We ran optB88-vdW on a (100)-oriented surface of PdZn3 (I4/mmm) (film thickness 9.2 Å) and found that its density of states within about 0.2 eV of the Fermi level is 0.308 states/eV per atom.

We ran MACE-MPA-0 (machine-learned potential) on Cl at the S position (site 5 of 7) in Cd5Zn3S7Se (P3m1) (1 of 21 replaced) and found that its substitution energy is -0.01 eV.

When the (101) surface of NbSiSb (P4/nmm) (13.3 Å film) is calculated with r2SCAN, the surface energy is 1.66 J/m2.

When LaY3Si4 (Amm2) is calculated with MACE-MPA-0 (machine-learned potential), the transverse speed of sound in a polycrystal is 3.409 km/s and the elastic Debye temperature is 395.5 K.

We ran MACE-MPA-0 (machine-learned potential) on PtCoCu2 (I-4m2) and found that its volume is 12.7 Å³/atom.

We ran PBEsol on Ca3Al2O6 (I4/mmm) and found that its formation energy is -3.05 eV/atom. As measured, Ca3Al2O6 (Pa-3) has a formation enthalpy of -3590 kJ/mol, or -3.38 eV/atom (298 K, thermochemical tables).

When BaMgPt2Al (I-4m2) is calculated with HSE06, the density of states within about 0.4 eV of the Fermi level is 0.388 states/eV per atom.

We ran r2SCAN on a neutral vacant In site (4-fold site) in Sr3In7Ga4 (P-1) (periodic cell with 28 atoms) and found that its density of states within about 0.4 eV of the Fermi level is 0.353 states/eV per atom.

We ran PBEsol on a (110)-oriented surface of Au8Ag3Ga2 (Cmmm) (film thickness 7.0 Å) and found that its surface energy is 0.87 J/m2.

When the (001) surface of Ti2Ni (I4/mmm) (14.4 Å film) is calculated with MACE-MPA-0 (machine-learned potential), the surface energy is 2.32 J/m2.

When TaNbVW (F-43m) is calculated with PET-OMat-S (machine-learned potential), the lowest optical phonon at the zone centre (negative if imaginary) is 150.7 cm⁻¹.

We ran r2SCAN on Al at the Pt position (site 2 of 3) in FePt5 (C2/m) (1 of 40 replaced) and found that its density of states within about 0.4 eV of the Fermi level is 0.820 states/eV per atom, its spin polarisation near the Fermi level is -0.22 %, its net spin moment of the cell is 0.297 μB and its largest spin moment on one atom is 3.519 μB.

When a neutral vacant Mg site (next to 4 Ca and 8 Mg) in CaMg5La2 (C2/m) (periodic cell with 32 atoms) is calculated with PBEsol, the density of states within about 0.4 eV of the Fermi level is 0.893 states/eV per atom.

When a neutral Ca self-interstitial in CaYPd6 (P-6m2) (24-atom cell, chemical potentials of the pure elements) is calculated with r2SCAN (remark: doubtful: the cell, or its vacuum, may be too small for this result), the formation energy is 2.89 eV.

We ran MACE-MPA-0 (machine-learned potential) on Sn substituting for P (next to 4 In) in In3Ga4P4As3 (R3m) (1 in 12) and found that its substitution energy is 1.27 eV.

When stannite Cu2MnGeSe4 is calculated with HSE06, the largest spin moment on one atom is 4.421 μB.

When Cl at the B position in CrB-type TaB (7.14% Cl substitution) is calculated with HSE06, the density of states within about 0.4 eV of the Fermi level is 0.235 states/eV per atom.

When a (11-20)-oriented surface of anti-CdCl2-type Cs2O (R-3m) (film thickness 12.4 Å) is calculated with r2SCAN, the ionization potential is 2.07 eV.

When Mg5TiIr6 (Immm) is calculated with r2SCAN+D3(BJ), the density of states within about 0.4 eV of the Fermi level is 0.474 states/eV per atom.

We ran PET-OMat-S (machine-learned potential) on Cd substituting for Zn (next to 2 Pt and 1 Zn) in Y2PtZn3 (Pmm2) (1 in 24) and found that its substitution energy is 0.56 eV.

We ran r2SCAN on Sr at the Ba position in BaOsF6 (R-3m) (1 of 4 replaced) and found that its calculated widest gap near the Fermi level is 2.163 eV and its calculated gap between filled and empty levels is 0.600 eV.

When a neutral Hf-on-Mo antisite in HfMoGe (P31m) (27-atom cell) is calculated with r2SCAN, the density of states within about 0.4 eV of the Fermi level is 0.725 states/eV per atom.

We ran PET-MAD-S 1.6 (machine-learned potential) on La2PdZn (P21/m) (remark: doubtful: it relaxed to a cell whose proportions differ from the given one's by over 8%) and found that its formation energy is -0.59 eV/atom.

We ran r2SCAN on a (11-20)-oriented surface of FeCo3 (R-3m) (film thickness 3.7 Å) and found that its surface energy is 2.55 J/m2.

We ran PBEsol on SrCaWO5 (P1) and found that its bulk modulus is 69 GPa.

When a neutral vacant Al site (site 3 of 3) in Ga3Al4BN8 (Cm) (32-atom cell, chemical potentials of the pure elements) is calculated with SevenNet-l3i5 (machine-learned potential) (remark: doubtful: the cell, or its vacuum, may be too small for this result), the formation energy is 7.46 eV.

We ran PET-OMat-S (machine-learned potential) on neutral vanadium on the Nb site (site 2 of 2) in Nb2WVS8 (Pmm2) (24-atom cell, chemical potentials of the pure elements) (remark: doubtful: it includes the strain energy of another functional's geometry) and found that its formation energy is 0.39 eV.

We ran PBEsol on a (100)-oriented surface of Sc5SbSe5 (C2/m) (film thickness 11.5 Å) and found that its surface energy is 1.37 J/m2.

We ran BEEF-vdW on AgZnGaSe3 (P1) and found that its volume is 25.7 Å³/atom.

When As substituting for Ta in 2H-TaSe2 (P63/mmc) (1 in 8) is calculated with HSE06+D3(BJ), the density of states within about 0.4 eV of the Fermi level is 0.413 states/eV per atom.

When CuGePS (R3m) is calculated with SevenNet-l3i5 (machine-learned potential), the shear modulus (Hill average) is 28.48 GPa, the Young's modulus (Hill average) is 75.56 GPa, the elastic constant C11 is 109.2 GPa, the elastic constant C12 is 50.34 GPa, the elastic constant C13 is 49.26 GPa and the elastic constant C33 is 141.4 GPa.

We ran PET-OMat-S (machine-learned potential) on Hf4Zn2In5 (P2/m) and found that its volume is 20.8 Å³/atom.